{"formula": "trigonal Sr2SiO4", "sg": "P-3m1, #164", "xc": "HSE06", "calculated band gap [eV]": 3.93}
{"formula": "monoclinic C2H6SeSCl2", "sg": "Cm, #8", "xc": "HSE06", "calculated band gap [eV]": 2.96}
{"formula": "Ca3In2As4", "sg": "Pnnm", "xc": "r2SCAN+rVV10", "calculated band gap [eV]": 0.66}
{"formula": "monoclinic Ca2Si5N8", "sg": "Cc, #9", "xc": "HSE06", "calculated band gap [eV]": 4.69, "experimental value": "band gap 4.96 eV (monoclinic, powder, diffuse reflection spectroscopy)"}
{"formula": "orthorhombic MgBe2Se3", "sg": "Fdd2, #43", "xc": "HSE06", "calculated band gap [eV]": 3.58}
{"formula": "orthorhombic HfV3O9", "sg": "Ama2, #40", "xc": "r2SCAN+U", "calculated band gap [eV]": 0.97}
{"formula": "Sc6Fe2In", "sg": "Immm", "xc": "r2SCAN", "calculated band gap [eV]": 0.00}
{"formula": "tetragonal NiRh", "sg": "P4/mmm, #123", "xc": "r2SCAN", "calculated band gap [eV]": 0.00}
{"formula": "monoclinic HfZrSeS5", "sg": "Pm, #6", "xc": "HSE06", "calculated band gap [eV]": 1.77}
{"formula": "cubic La3Ni4Ga4", "sg": "I-43m, #217", "xc": "r2SCAN", "calculated band gap [eV]": 0.00}
{"formula": "monoclinic Sr2P2S6", "sg": "P21/c, #14", "xc": "GW (G₀W₀@r2SCAN)", "calculated band gap [eV]": 5.10}
{"formula": "PtSiSb", "sg": "Pbca", "xc": "G0W0 with spin-orbit coupling", "calculated band gap [eV]": 0.36}
{"formula": "orthorhombic In4Te3", "sg": "Pnnm, #58", "xc": "HSE06", "calculated band gap [eV]": 0.48, "experimental value": "band gap 0.46 eV"}
{"formula": "β-LiGaO2", "xc": "HSE06", "calculated band gap [eV]": 5.09, "experimental value": "band gap 5.6 eV (orthorhombic)"}
{"formula": "orthorhombic MgSn2O5", "sg": "Cmcm, #63", "xc": "HSE06", "calculated band gap [eV]": 3.67}
{"formula": "Na2ZnO2", "sg": "P21/c", "xc": "DD-r2SCANH with spin-orbit coupling", "calculated band gap [eV]": 4.65}
{"formula": "Ruddlesden-Popper SrLa2Al2O7", "sg": "I4/mmm, #139", "xc": "G0W0 with spin-orbit coupling", "calculated band gap [eV]": 5.39}
{"formula": "MgVO3", "sg": "P-1", "xc": "r2SCAN", "calculated band gap [eV]": 0.85}
{"formula": "tetragonal K6Co2O5", "sg": "P42/mnm, #136", "xc": "HSE06", "calculated band gap [eV]": 2.91}
{"formula": "tetragonal Ruddlesden-Popper Sr3Hf2O7", "xc": "G0W0 with spin-orbit coupling", "calculated band gap [eV]": 5.94}
{"formula": "cubic RhCd4", "sg": "Im-3m, #229", "xc": "r2SCAN", "calculated band gap [eV]": 0.00}
{"formula": "ZnAlSbTe", "sg": "Pmn21", "xc": "HSE06", "calculated band gap [eV]": 2.18}
{"formula": "tetragonal NaAgF4", "sg": "I4/mcm, #140", "xc": "HSE06", "calculated band gap [eV]": 3.43}
{"formula": "orthorhombic Mg3ZnS4", "sg": "Pmn21, #31", "xc": "HSE06", "calculated band gap [eV]": 4.29}
{"formula": "orthorhombic KPO2F2", "sg": "Pnma, #62", "xc": "HSE06", "calculated band gap [eV]": 7.38}
{"formula": "MgBeSe2", "sg": "I-42d", "xc": "HSE06", "calculated band gap [eV]": 3.62}
{"formula": "Li2CaSiSe4", "sg": "I-42m", "xc": "r2SCAN", "calculated band gap [eV]": 2.27}
{"formula": "triclinic LiNb2O5", "sg": "P1, #1", "xc": "HSE06", "calculated band gap [eV]": 1.77}
{"formula": "triclinic NaC6H3O4N2·2H2O", "sg": "P-1, #2", "xc": "HSE06", "calculated band gap [eV]": 4.35}
{"formula": "NdMg2RuO6", "sg": "Pc", "xc": "HSE06", "remark": "4f levels left out", "calculated band gap [eV]": 2.55}
{"formula": "cubic Cs3Bi", "sg": "Fm-3m, #225", "xc": "HSE06", "calculated band gap [eV]": 0.80, "experimental value": "band gap 0.55 eV (β)"}
{"formula": "trigonal Ge2Te3", "sg": "P-31m, #162", "xc": "r2SCAN", "calculated band gap [eV]": 1.00}